First-principles data

ordered Sr2Hg0.5Cd0.5Ge (space group R-3m, #166) was studied in PBE, where its volume equals 31 Å³/atom.
Pb2HfTiO6 (space group I4mm) was studied in MACE-MPA-0 (machine-learned potential), where its volume equals 14 Å³/atom.
B3InN4 (space group Imm2, #44) (pressurized to 3 GPa) was studied in rev-vdW-DF2, where its volume equals 11 Å³/atom.
Measurements on MgTe (P63mc) find a volume of 33.00 Å³/atom (diffraction). B1 magnesium telluride was studied in PBEsol, where its volume equals 26 Å³/atom.
Within PBE, ScAu2 (space group I4/mmm) is found to have a volume of 19 Å³/atom.
Within optB88-vdW, Ni4HfZrSi4 (space group Cmmm) is found to have a volume of 14 Å³/atom.
Within PBE, Ge4Si (space group Imma) (-1% biaxial strain in the (010) plane) is found to have a volume of 23 Å³/atom.
In experiments on unstrained Fe (Im-3m), the volume is 11.77 Å³/atom (300 K, diffraction). Within PBE, Fe (space group I4/mmm) (-2% biaxial strain in the (100) plane) is found to have a volume of 10 Å³/atom.
Within PBEsol, CHf4N3 (space group Cmmm, #65) ([010] axis strained uniaxially by -0.75%) is found to have a volume of 11 Å³/atom.
Within PBE, DyFe6Tm (space group P63/mmc, #194) is found to have a volume of 16 Å³/atom.
Within SevenNet-l3i5+D3(BJ) (machine-learned potential), FeS2Se2Zr2 (space group Cm, #8) (under biaxial strain of -1% in the (001) plane) is found to have a volume of 20 Å³/atom.
V2GeSn (space group P3m1) was studied in PET-OMat-S (machine-learned potential), where its volume equals 19 Å³/atom.
Within GFN1-xTB (tight binding), B7GaN4P4 (space group Pmm2, #25) is found to have a volume of 13 Å³/atom.
Within PBE, zinc-blende SiGe (space group F-43m) is found to have a volume of 22 Å³/atom.
In the lab, SiO2 (P3221) shows a volume of 12.56 Å³/atom (diffraction). Within Tersoff (force field), SiO2 (silicon dioxide) (space group C2, #5) is found to have a volume of 19 Å³/atom.
Within PET-MAD-S 1.6 (machine-learned potential), ordered Mg0.2Hg0.2Zn0.6S (space group R3m, #160) is found to have a volume of 21 Å³/atom.